DFT results

Task: estimate the GGA-PBEsol result for orthorhombic FeLi₂O₄ (Cmcm, no. 63) (remark: not the ground state).
Answer: cell volume per atom 10.5 Å3/atom

Task: estimate the HSE result for cubic Re₃Ge (Pm3̄n, no. 223).
Answer: cell volume per atom 14.5 Å3/atom

Q: What does GGA-PBEsol give for tetragonal Pd₁₂MnHf₃ (P4/mmm, no. 123) (+3% shear strain between [001] and [110])?
A: The calculated band gap is 0.00 eV.

Q: What does r²SCAN+rVV10 give for hexagonal LuHI₂ (P6₃/mmc, no. 194)?
A: The calculated band gap is 3.24 eV.

Q: What does GGA-PBEsol give for trigonal LaBaO₆I (P312, no. 149)?
A: The cell volume per atom is 17.5 Å3/atom.

Task: estimate the PBE0 result for monoclinic ordered Hf₀.₂₅Ti₀.₇₅O₂ (Cm, no. 8).
Answer: calculated band gap 4.46 eV

Task: estimate the vdW-DF2 result for tetragonal Zn₅RuSc (P4/mmm, no. 123).
Answer: mean density of states in a window of roughly ±0.2 eV centred on E_F 0.679 states/eV per atom

Task: estimate the DFT-LDA result for monoclinic Ge₂PbCl₇F (Cm, no. 8) (on the lattice of Ge2SnCl7F).
Answer: conduction-band effective mass 0.87 mₑ

Task: estimate the mBEEF result for hexagonal Co₃V (P6₃/mmc, no. 194) (-3% biaxial strain in the (10-10) plane).
Answer: calculated band gap 0.00 eV

Task: estimate the PET-MAD-S 1.6 (machine-learned potential) result for tetragonal Ir₂MoIn (P4/mmm, no. 123).
Answer: lowest optical phonon frequency at Γ (imaginary shown as negative) 97.00 1/cm

Q: What does GGA-PBEsol give for tetragonal NiFe (P4/mmm, no. 123) (on the lattice of FePt)?
A: The orbital magnetic moment μ_L of the most magnetic species is 0.072 μ_B.

Q: What does GGA-PBEsol give for rhombohedral VCu₃Se₂Te₂ (R3m, no. 160)?
A: The enthalpy of formation is -0.33 eV/atom.

Q: What does r²SCAN give for rhombohedral TiSc₂SbO₆ (R3, no. 146)?
A: The net magnetization is 0.10 Bohr magnetons per atom.

Task: estimate the HSE result for tetragonal SnZnAgNaS₄ (I4̄, no. 82) (+1% biaxial strain in the (100) plane).
Answer: cell volume per atom 24.1 Å3/atom

Task: estimate the MACE-MPA-0 (machine-learned potential) result for ZrAu2Al (P63/mmc).
Answer: polycrystalline shear modulus in the Voigt-Reuss-Hill approximation 55.32 GPa, Hill-averaged Young's modulus 145.9 GPa, C11 205.9 GPa, C12 116.1 GPa, C13 78.22 GPa and C33 253.1 GPa

Task: estimate the MS1 result for BaSrNi6 (R-3m) (at 2 GPa).
Answer: mean density of states in a window of roughly ±0.2 eV centred on E_F 0.799 states/eV per atom

Task: estimate the r²SCAN+rVV10 result for Ga4BN4As (R3m) (at 1 GPa).
Answer: mean density of states in a window of roughly ±0.2 eV centred on E_F 0.109 states/eV per atom

Q: What does GGA-PBEsol give for CoInAlSe4 (I-4)?
A: The net magnetization is 0.43 Bohr magnetons per atom.

Q: What does rVV10 give for Ge2Sn3ZnO6 (P4mm) (at 1 GPa)?
A: The conduction-band effective mass is 0.41 mₑ.

Task: estimate the DFT-LDA result for Mg2Pb3S4Se (Imm2) (remark: doubtful: it includes the strain energy of another functional's geometry).
Answer: enthalpy of formation -0.78 eV/atom

Task: estimate the r²SCAN result for tetragonal CuAgTa (P4/nmm, no. 129) (-0.5% uniaxial strain along [100]).
Answer: calculated band gap 0.00 eV

Q: What does GGA-PBEsol give for cubic Zn₃LaO₄ (Pm3̄n, no. 223)?
A: The mean density of states in a window of roughly ±0.4 eV centred on E_F is 0.170 states/eV per atom, the polycrystalline shear modulus in the Voigt-Reuss-Hill approximation is 45.72 GPa, the Hill-averaged Young's modulus is 123.8 GPa, the C11 is 253.3 GPa, the C12 is 84.18 GPa and the C44 is 29.51 GPa.

Task: estimate the GGA-PBEsol result for rhombohedral ordered Mg₀.₈Zn₀.₂S (R3m, no. 160) (-0.75% uniaxial strain along [11-20]).
Answer: calculated band gap 2.61 eV

In experiments on unstrained WO3 (P4/ncc), a = 5.288, c = 7.863 Å (diffraction). In experiments on unstrained WO3 (monoclinic, P21/c), the density is 7.2 g/cm³.
Task: estimate the GGA-PBEsol result for tetragonal WO3 (P4/ncc) (+1.2% uniaxial strain along [100]).
Answer: unit cell dimension c 7.809 Å, crystal density 6.889 g/cm3, average nearest-neighbor distance 1.839 Å, distance from tungsten to the closest atom in its first coordination shell 1.775 Å, maximum distance from W to its first-shell neighbors 2.130 Å and average strain perpendicular to the loading direction -0.457 %

Task: estimate the AM05 result for tetragonal MgAu₃ (I4/mmm, no. 139).
Answer: mean density of states in a window of roughly ±0.2 eV centred on E_F 0.298 states/eV per atom and ⟨v_F⟩ 11.49 10⁵ m/s

Q: What does GGA-PBEsol give for orthorhombic In₂Al₂NPAs₂ (Amm2, no. 38)?
A: The cell volume per atom is 21.2 Å3/atom.

Q: What does PET-MAD-S 1.6 (machine-learned potential) give for hexagonal CuTi₆P₂ (P6̄2m, no. 189)?
A: The polycrystalline shear modulus in the Voigt-Reuss-Hill approximation is 80.17 GPa, the Hill-averaged Young's modulus is 203.5 GPa, the C11 is 264.5 GPa, the C12 is 93.16 GPa, the C13 is 106.9 GPa and the C33 is 190.8 GPa.

Task: estimate the M06-SX result for VTe5 (Cmcm) (remark: doubtful: the k-mesh, or the interpolation on it, may be too coarse).
Answer: net magnetization 0.13 Bohr magnetons per atom

Q: What does HSE give for orthorhombic Cd₂PbSTe₂ (Imm2, no. 44) (+1% biaxial strain in the (001) plane)?
A: The cell volume per atom is 35.5 Å3/atom.

Q: What does HSE give for monoclinic In₂K₂S₃Te (C2, no. 5) (+2% biaxial strain in the (010) plane, other dimensions held)?
A: The average nearest-neighbor distance is 2.689 Å, the distance from tellurium to the closest atom in its first coordination shell is 2.819 Å and the maximum distance from Te to its first-shell neighbors is 2.819 Å.

Q: What does HSE give for Fr2AsOF5 (I4mm)?
A: The enthalpy of formation is -2.41 eV/atom.

Q: What does r²SCAN give for trigonal Nb₃ScC₂P₂ (P3m1, no. 156) (+1% uniaxial strain along [1-100], other dimensions held)?
A: The average nearest-neighbor distance is 2.330 Å, the distance from niobium to the closest atom in its first coordination shell is 2.234 Å and the maximum distance from Nb to its first-shell neighbors is 2.269 Å.